formula  symmetry  system  functional  remark  result  expt.
rhombohedral MgScAlO$_4$  R3m, No. 160  uniaxial strain ε = +0.8% along [11$\bar{2}$0]  SevenNet-l3i5 (machine-learned potential)  -  mean atomic volume 11 Å³/atom  -
PtGe2  Cmce  -  DFT (PBEsol)  -  mean atomic volume 17 Å³/atom  PtGe2 (Pnnm): volume 17.39 Å³/atom (diffraction)
rhombohedral ZrSi$_6$C$_7$  R3m, No. 160  -  r2SCAN+rVV10  -  harmonic mean of the directional hole effective masses 0.904 mₑ  -
monoclinic SnSi$_2$O$_6$  C2, No. 5  uniaxial strain ε = -1.5% along [100]  PET-MAD-S 1.6 (machine-learned potential)  without LO-TO splitting  highest-frequency Γ mode without LO–TO splitting 1067 cm^-1  -
hexagonal PtTe  P6$_3$/mmc, No. 194  -  SevenNet-0 (machine-learned potential)  -  formation energy per atom -0.3 eV/atom  -
monoclinic ordered Bi$_2$Se$_{1.5}$Te$_{1.5}$  Pm, No. 6  +1% biaxial strain parallel to (001)  PBE+D3  doubtful: the k-points may have missed a band edge, or a crossing of bands  effective mass of electrons 0.13 mₑ  -
hexagonal RbScSiO$_4$  P6$_3$, No. 173  -  MACE-MPA-0 (machine-learned potential)  -  C$_{44}$ 19.31 GPa; VRH Poisson's ratio 0.250; polycrystalline longitudinal sound velocity 4.863 km s⁻¹; isotropic aggregate V$_S$ 2.807 km s⁻¹; elastic-constant Debye temperature T$_D$ 352.9 K  -
cubic TiO$_2$  Fd$\bar{3}$m, No. 227  +3% biaxial strain parallel to (001)  PET-OMAD-S+D3(BJ) (machine-learned potential)  -  strain energy E$_s$ 7.678 meV atom⁻¹; average in-plane stress (tensile positive) 1.741 GPa  -
rhombohedral ordered Al$_{0.5}$Ga$_{1.5}$O$_3$  R3, No. 146  -2% biaxial strain parallel to (0001)  DFT (PBE)  -  harmonic mean of the directional hole effective masses 1.377 mₑ; strain energy E$_s$ 11.63 meV atom⁻¹; average in-plane stress (tensile positive) -9.820 GPa  -
Ti2P2As3Cl3  Cm  -  DFT-LDA  -  lowest zone-center optical phonon frequency (negative if imaginary) -46.36 cm^-1  -
triclinic Sb$_4$CoNi$_3$O$_{12}$  P$\bar{1}$, No. 2  -  r2SCAN meta-GGA  -  maximum atom-resolved spin moment 2.620 μ_B  -
trigonal ZrSiC$_2$  P3m1, No. 156  -  DFT (PBE)  -  harmonic mean of the directional hole effective masses 0.720 mₑ  -
CdI2-type HfSe$_2$  -  +0.5% biaxial strain parallel to (0001)  PET-OMat-S+D3(BJ) (machine-learned potential)  -  mean atomic volume 24 Å³/atom  -
tetragonal BaPd$_2$P$_2$  P4/mmm, No. 123  fixed BaPd$_2$As$_2$ cell  DFT (PBEsol)  -  average nearest-neighbor distance 2.616 Å; mean bond length between the P site and its 6 nearest neighbours 2.575 Å  -
orthorhombic Ta$_5$WN$_6$  Pmm2, No. 25  -  PET-OMAD-S (machine-learned potential)  -  lowest zone-center optical phonon frequency (negative if imaginary) 116.8 cm^-1  -
rhombohedral ordered Cd$_{0.5}$Zn$_{0.5}$Te  R3m, No. 160  [1$\bar{1}$00], [11$\bar{2}$0] shear strain component = +2.25%  DFT (PBEsol)  -  average nearest-neighbor distance 2.673 Å; smallest first-neighbour distance of zinc 2.626 Å; longest Zn–X distance (X = first-shell neighbor) 2.691 Å  -